Simulation summary

r2SCAN+D3(BJ)-ATM gives Y<sub>2</sub>CdS<sub>4</sub> thiospinel (1 GPa) a static dielectric constant κ of 13.
In experiments on GaN (P63mc), the band gap is 3.39 eV (wurtzite, 298 K). RPBE gives wurtzite GaN a theoretical band-gap energy of 1.6 eV.
RPBE gives bcc Ta a DOS within ~0.2 eV of E<sub>F</sub> of 1.357 states/eV per atom and an average band velocity magnitude at E<sub>F</sub> of 5.803 10⁵ m/s.
Measurements on unstrained CaF2 (Fm-3m) find a volume of 13.59 Å³/atom (diffraction). PET-OMat-S (machine-learned potential) predicts that cotunnite-type CaF<sub>2</sub> (-2% [010] uniaxial strain) has an average volume per atom of 13 Å3/atom.
DFT-r2SCAN predicts that a sheet of ScTeCl (+2% uniaxial strain along a shortest lattice vector, other dimensions held) has a nearest-neighbor distance averaged over all atoms of 2.456 Å, a vertical height h between the lowest and highest atoms of 5.921 Å, a minimum first-shell distance around Sc of 2.264 Å and a longest Sc–neighbour distance in the first coordination sphere of 2.264 Å.
Experimentally, unstrained GaAs (F-43m) has a volume of 22.59 Å³/atom (diffraction). GFN1-xTB (tight binding) gives wurtzite GaAs (-3% isotropic strain within the (0001) plane) an average volume per atom of 23 Å3/atom.
PBEsol+D3(BJ) gives Mg2ZnO3 in P-3m1 (-1.5% uniaxial strain along [0001], other dimensions held) a static dielectric constant κ of 12.
Measurements on Sn (Fd-3m) find a volume of 34.19 Å³/atom (diffraction). r2SCAN+D3(BJ) predicts that alpha-Sn in Fd-3m has an average volume per atom of 35 Å3/atom.
DFT-PBEsol predicts that L12 Pt3Zn in Pm-3m (on the lattice of Pt3Ag) has a Poisson's ratio (Voigt–Reuss–Hill average) of 0.346, a longitudinal wave velocity of the polycrystalline aggregate of 3.951 km/s, a polycrystalline transverse sound velocity of 1.917 km/s and a θ<sub>D</sub> from the mean sound velocity of 258.6 K.
PET-OMat-S (machine-learned potential) predicts that Co6ZrSiGe5 in P6mm has an arithmetic mean of the Voigt and Reuss shear moduli of 97.64 GPa, a modulus of elasticity (Hill average) of 246.6 GPa, an elastic stiffness c11 of 294.9 GPa, an elastic stiffness c12 of 94.08 GPa, an elastic stiffness c13 of 93.90 GPa and an elastic stiffness c33 of 426.0 GPa.
SCAN gives Al3 In2 N8 Sc3 in Cm, monoclinic (+2.25% isotropic strain within the (010) plane) a CBM effective mass of 1.34 m_0.
DFT-PBEsol gives As1 In2 P1 in Pmm2, orthorhombic an average volume per atom of 27 Å3/atom.
DFT-PBEsol gives ZrN in P63/mmc (-1% biaxial strain in the (11-20) plane) (remark: without LO-TO splitting) a maximum zone-center phonon frequency (no LO-TO splitting) of 661 cm^-1.
DFT-PBEsol predicts that Al1 Ga1 In2 O6 in Cm, monoclinic (+0.75% isotropic strain within the (001) plane) has a theoretical minimum direct band gap of 1.978 eV.
PET-OMat-S+D3(BJ) (machine-learned potential) predicts that WMo3S5Se3 in Pm (+2.25% shear strain between [010] and [001]) (remark: without LO-TO splitting) has a maximum zone-center phonon frequency (no LO-TO splitting) of 445 cm^-1.
DFT-PBEsol gives Co1 Fe2 Ir3 Pt2 in Pmm2, orthorhombic (-2% isotropic strain within the (010) plane) an average volume per atom of 13 Å3/atom.
DFT-PBE predicts that La1 Rh3 in R-3m, rhombohedral (6 GPa) has a DOS within ~0.4 eV of E<sub>F</sub> of 0.903 states/eV per atom.
PET-OMat-S (machine-learned potential) predicts that Al8 Au4 Y1 in I4/mmm, tetragonal has a heat of formation of -0.4 eV atom⁻¹.
DFT-r2SCAN gives Co2Si in Fm-3m (spins alternating (110) planes) a magnetic moment per atom of 0.0 μB/atom.
DFT-PBE predicts that SbAlNP in R3m (remark: without LO-TO splitting) has a maximum zone-center phonon frequency (no LO-TO splitting) of 582 cm^-1.
revTPSS gives Nb1 Ta1 W2 in C2/c, monoclinic a DOS within ~0.4 eV of E<sub>F</sub> of 0.712 states/eV per atom.
When ScAlO3 (Pnma) is measured, the volume is 9.30 Å³/atom (293 K, diffraction). DFT-PBEsol gives ScAlO3 in I4/mcm an average volume per atom of 9 Å3/atom.
optB88-vdW gives PtCoO2 in R-3m (-2.25% biaxial strain in the (0001) plane) (remark: doubtful) a DOS within ~0.2 eV of E<sub>F</sub> of 0.209 states/eV per atom.
rev-vdW-DF2 gives GeBiSbSe4 in Cm a crystallographic density D<sub>x</sub> of 6.400 g/cc, a nearest-neighbor distance averaged over all atoms of 2.787 Å, a cell parameter a of 26.20 Å, a unit cell dimension b of 4.063 Å, a unit-cell edge length c of 7.040 Å and a β angle of the conventional unit cell of 95.06 degrees.
DFT-PBEsol predicts that Mo1 O6 W1 in Fm-3m, cubic (-2.4% isotropic strain within the (001) plane) has a strain energy of 32.28 meV atom⁻¹ and an average in-plane normal stress (+ tensile, − compressive) of -17.49 GPa.
DFT-r2SCAN gives Nb1 O4 Y1 in P-4m2, tetragonal (remark: doubtful) a CBM effective mass of 0.69 m_0.
As measured, TiO2 (anatase, I41/amd) at ambient pressure has a smallest direct gap of 3.5 eV. DFT (LDA) predicts that TiO2 in P42/nmc (at 8 GPa) has a theoretical minimum direct band gap of 2.373 eV.
DFT (LDA) predicts that Ni1 O3 Sc1 in P4mm, tetragonal (at the lattice parameters of ScFeO<sub>3</sub>) has a magnetic moment per atom of 0.2 μB/atom.
MACE-MPA-0 (machine-learned potential) predicts that N1 Pa1 in P6<sub>3</sub>/mmc, hexagonal has a θ<sub>D</sub> from the mean sound velocity of 260.4 K.
When Ga1 P1 (F-43m) is measured, the volume is 20.24 Å³/atom (diffraction). DFT-PBEsol gives Ga1 P1 in R-3m, rhombohedral an average volume per atom of 20 Å3/atom.
DFT-PBEsol gives Cd1 S3 Zn2 in P3m1, trigonal (-0.8% isotropic strain within the (0001) plane) a directional harmonic mean hole mass ⟨1/m<sub>h</sub>*⟩⁻¹ of 0.469 m_0, a strain energy of 1.214 meV atom⁻¹ and an average in-plane normal stress (+ tensile, − compressive) of -1.002 GPa.
RPBE gives Pt3 W1 in I4/mmm, tetragonal (-2.25% isotropic strain within the (001) plane) (remark: without LO-TO splitting) a maximum zone-center phonon frequency (no LO-TO splitting) of 192 cm^-1.